Calculated properties

According to r2SCAN, CaBi2Pb (space group P4/mmm) (+0.5% uniaxial strain along [100]) has a length of lattice vector c of 4.627 Å, a crystal density of 8.989 g/cm3, a mean nearest-neighbour distance of 3.455 Å, a min. Bi–1NN distance of 3.455 Å, a largest Bi–ligand distance in the first coordination shell of 3.644 Å and a mean transverse normal strain of -0.206 %.
According to PBE, ordered Sn₀.₄Ge₀.₃Si₀.₃ (space group R3m, no. 160) (applied [112̄0]–[0001] shear of +3.6%) has a theoretical band-gap energy of 0.0 eV.
At the PBEsol level, RuMoN₂ (space group Cmc2₁, no. 36) (biaxially strained by +2% in the (001) plane) shows a DOS within ~0.4 eV of EF of 0.648 states/eV per atom.
At the PET-OMAD-S (machine-learned potential) level, Ga₂CaSe₄ (space group I4̄, no. 82) shows an elastic stiffness constant C44 of 15.12 GPa, a Voigt-Reuss-Hill Poisson ratio ν_VRH of 0.281, an aggregate compressional wave velocity VP of 3.120 km s⁻¹, a polycrystalline shear wave velocity of 1.721 km s⁻¹ and a Debye temperature derived from elastic moduli of 194.2 K.
At the CHGNet 0.3.0+D3(BJ) (machine-learned potential) level, ZrI₄ (space group P4̄3m, no. 215) (biaxially strained by +2% in the (001) plane) shows an energy difference ΔE with respect to the unstrained lattice of 1.273 meV per atom and an avg. in-plane stress (+ = tension) of 0.202 GPa.
According to PBEsol, ordered Hf₀.₂₅Ti₀.₇₅O₂ (space group R3̄m, no. 166) has an orientationally averaged effective hole mass (harmonic average) of 0.643 m_e.
At the PBE level, Zn₃K₂P₂Br₂ (space group Ima2, no. 46) shows a formation enthalpy of -0.7 eV/atom.
At the LDA level, ZnS (space group P6₃/mmc, no. 194) shows an average volume per atom of 16 Å3/atom. Measurements on ZnS (8-layer polytype, P63mc) find a volume of 19.71 Å³/atom (diffraction).
At the SCAN level, HgZnMgTe₃ (space group Imm2, no. 44) (biaxially strained by -1% in the (001) plane) shows a theoretical smallest valence-to-conduction band gap at the same k-point of 0.841 eV.
According to HSE06@PBE, GeO2 (space group C2221) has a theoretical band-gap energy of 5.4 eV. In experiments on GeO2 (rutile, P42/mnm), the band gap is 4.6 eV.
According to PBE, ZnHgSeTe (space group R3m, no. 160) (-3% strain applied along the [0001] axis) has an average volume per atom of 30 Å3/atom.
At the LDA level, Cu₂AsBr (space group R3m, no. 160) shows a DOS within ~0.2 eV of EF of 0.342 states/eV per atom and an average electron speed at the Fermi level of 5.163 10⁵ m/s.
At the PBEsol level, PtIr (space group Pm3̄m, no. 221) (cell parameters taken from CoPt) shows a DOS within ~0.2 eV of EF of 1.293 states/eV per atom, an average electron speed at the Fermi level of 3.971 10⁵ m/s, an elastic stiffness constant C11 of 228.4 GPa, an elastic stiffness constant C12 of 760.4 GPa and an elastic stiffness constant C44 of 357.7 GPa.
At the PBEsol level, CrCuO₂ (space group C2/m, no. 12) (biaxially strained by +1% in the (001) plane) shows a largest atomic spin magnetic moment of 2.688 μ_B, an energy difference ΔE with respect to the unstrained lattice of 1.031 meV per atom and an avg. in-plane stress (+ = tension) of 1.880 GPa. As measured, CrCuO2 (R-3m) has an ordered moment of 2.8 μB (for Cr, give or take 0.2, the largest moment of an elliptical helix, at 5 K, by neutron diffraction, on a single crystal).
According to r2SCAN+D4, trigonal Te (space group P3₁21, no. 152) (-4.5% strain applied along the [11̄00] axis) has an average volume per atom of 34 Å3/atom. Experiment gives unstrained Te (P3121) a volume of 33.99 Å³/atom (diffraction).
At the GLLB-SC level, PbCd2SSe2 (space group P-3m1) (+1.2% biaxial strain in the (0001) plane) shows a theoretical band-gap energy of 0.7 eV.
According to r2SCAN, Al₃YO₆ (space group R3, no. 146) (cell parameters taken from InAl₃O₆) has a mean nearest-neighbour distance of 1.890 Å and a ⟨d⟩ from the Y site to its 6 NNs of 2.291 Å.
According to PBEsol, Y2O3 (space group C2/m) (on the lattice of La2O3) has a mean nearest-neighbour distance of 2.395 Å and a ⟨d⟩ from the Y site to its 7 NNs of 2.506 Å.
At the PBEsol level, LiNbNCl (space group P-6m2) (at 6 GPa) shows a lattice constant a of 2.994 Å, a length of lattice vector c of 12.52 Å, a crystal density of 5.102 g/cm3, a mean nearest-neighbour distance of 2.275 Å, a min. Nb–1NN distance of 2.147 Å and a largest Nb–ligand distance in the first coordination shell of 2.543 Å.
At the WC level, WMo3S8 (space group P-6m2) (remark: doubtful: the k-points may have missed a band edge, or a crossing of bands) shows a theoretical band-gap energy of 0.7 eV.
According to PBE, InGaAl4N6 (space group P3m1) has a theoretical band-gap energy of 1.3 eV.
According to PBEsol, PdTiGe (space group P6̄2m, no. 189) (-2% strain applied along the [112̄0] axis) has a DOS within ~0.2 eV of EF of 0.513 states/eV per atom, an energy difference ΔE with respect to the unstrained lattice of 3.513 meV per atom and a uniaxial stress (+ tensile, − compressive) of -3.484 GPa.
At the rev-vdW-DF2 level, MoNbTe₄ (space group P6̄m2, no. 187) shows an average volume per atom of 26 Å3/atom.
According to HSE06, PtNa₂ (space group P6₃/mmc, no. 194) has a theoretical band-gap energy of 0.0 eV.
According to PBE, cubic BiBa₂SbO₆ has a conduction-band effective mass of 0.31 m_e.
At the r2SCAN level, Ti₂ZrSr₃O₉ (space group P4/mmm, no. 123) (biaxially strained by +2% in the (110) plane) shows a lattice constant a of 4.026 Å, a length of lattice vector c of 12.18 Å, a crystal density of 4.997 g/cm3, a mean nearest-neighbour distance of 2.149 Å, a min. Ti–1NN distance of 1.950 Å and a largest Ti–ligand distance in the first coordination shell of 2.013 Å.
At the PBEsol level, InMo₆S₈ Chevrel phase shows a DOS within ~0.4 eV of EF of 0.515 states/eV per atom.
At the PBE level, Al₂ScInN₄ (space group Pm, no. 6) shows a crystal density of 4.400 g/cm3, a mean nearest-neighbour distance of 1.958 Å, a lattice constant a of 5.202 Å, a lattice parameter b of 3.313 Å, a length of lattice vector c of 5.906 Å and a lattice parameter β (conventional cell) of 90.16 °.
At the r2SCAN level, ordered Hf₀.₅Zr₀.₅C (space group R3̄m, no. 166) (cell parameters taken from HfTiC₂) shows a DOS within ~0.2 eV of EF of 0.123 states/eV per atom.
At the LDA level, tungstenite (WS₂) (space group P6₃/mmc, no. 194) shows an orientationally averaged effective hole mass (harmonic average) of 0.641 m_e. In experiments on WS2 (single layer, P63/mmc), the hole mass is 0.4 m_e (monolayer, film, 110 K, ARPES).
According to PBE, Co₃Mn (space group P6̄m2, no. 187) (remark: doubtful) has a DOS within ~0.2 eV of EF of 1.348 states/eV per atom, an average electron speed at the Fermi level of 2.714 10⁵ m/s, a spin polarisation in the vicinity of the Fermi level of 5.23 % and a largest atomic spin magnetic moment of 1.496 μ_B. Measurements on Co0.75Mn0.25 (alloy, Fm-3m) find an ordered moment of 0.6 μB (for Co, average moment).
At the WC level, rhombohedral TiBaO₃ (biaxially strained by -1.5% in the (0001) plane) shows a conduction-band effective mass of 0.80 m_e. Experimentally, unstrained TiBaO3 (phase not stated) has an electron mass of 10 m_e (smallest effective mass, slightly oxygen-deficient).